First-principles data

## cubic perovskite CsMnF₃, on the lattice of CsCdF3
DFT (PBEsol) results
G_H: 21.91 GPa
Young's modulus (Voigt–Reuss–Hill average): 55.97 GPa
c11: 63.56 GPa
c12: 31.11 GPa
c44: 26.79 GPa
largest single-site spin moment (m_max): 4.482 μ_B
observed: unstrained CsMnF3 (Pm-3m): ordered moment = 4.77 μB (for Mn, 10 K, neutron powder diffraction)

## monoclinic TaSbO₅ (P2/m, #10)
r2SCAN meta-GGA results
m_e*: 0.43 m_0